{"compound": "Ca2AgO6I", "space_group": "R3", "system": "+1.5% uniaxial strain along [1-100]", "method": "PBEsol", "length of lattice vector c [Å]": 15.14, "D_calc [g/cc]": 4.734, "mean nearest-neighbour distance [Å]": 2.016, "minimum distance from Ag to its nearest neighbors [Å]": 2.202, "d_max from Ag to its first coordination shell [Å]": 2.217, "mean ε_trans [%]": -0.694}
{"compound": "RbAu3Se2", "space_group": "P-3m1, #164", "experiment": "c = 5.224 Å (single crystal, single-crystal diffraction)", "method": "HSE06", "remark": "doubtful: two programs disagree under PBEsol", "length of lattice vector c [Å]": 5.654}